Simulation summary

crystal, space group, system, experiment, method, remark, result
SnGe9, #8, "B substitutional on Ge (site 4 of 5), site fraction 1/27", -, GGA-PBEsol, -, lattice parameter a 6.968 Å; unit cell dimension b 20.18 Å; c 4.023 Å; average distance from the dopant site to its 4 nearest neighbors 2.133 Å; change in cell volume per atom -3.605 %
Al5PtMg, #123, "Pb substitutional on Al (11-fold site), site fraction 1/20", -, r²SCAN, -, lattice parameter a 4.250 Å; c 6.882 Å; average distance from the dopant site to its 11 nearest neighbors 2.985 Å; change in cell volume per atom 2.878 %
Mn2In3, P4/m, -, -, r²SCAN, not the ground state, lattice parameter a 6.915 Å; c 4.243 Å; calculated density 7.437 g/cm³; average nearest-neighbor distance 2.992 Å; average distance from Mn to its 12 nearest neighbors 3.054 Å
RbScS2, R-3m, -, "a = 3.83 Å (single crystal, single-crystal X-ray diffraction)", HSE, -, lattice parameter a 3.850 Å; c 22.72 Å; calculated density 3.322 g/cm³; average nearest-neighbor distance 2.783 Å; smallest interatomic separation 2.619 Å
Zn6SSe2Te3, #8, "Sb substitutional on Se (site 2 of 2), site fraction 1/4", -, r²SCAN, -, lattice parameter a 21.80 Å; unit cell dimension b 4.169 Å; c 7.122 Å; average distance from the dopant site to its 4 nearest neighbors 2.599 Å; change in cell volume per atom 1.481 %
Pd5MnAs, #123, "Pb substitutional on As, site fraction 1/4", -, r²SCAN, -, lattice parameter a 3.984 Å; c 7.058 Å; average distance from the dopant site to its 8 nearest neighbors 2.640 Å; change in cell volume per atom 2.789 %
InNb2Ti2, #12, -, -, r²SCAN, -, lattice parameter a 14.08 Å; unit cell dimension b 4.470 Å; c 2.919 Å; calculated density 7.182 g/cm³; average nearest-neighbor distance 2.774 Å; lattice parameter β (conventional cell) 94.28 °
CrFrSe2, #160, -, -, r²SCAN, -, lattice parameter a 3.914 Å; c 24.65 Å; calculated density 6.594 g/cm³; average nearest-neighbor distance 2.850 Å; smallest interatomic separation 2.608 Å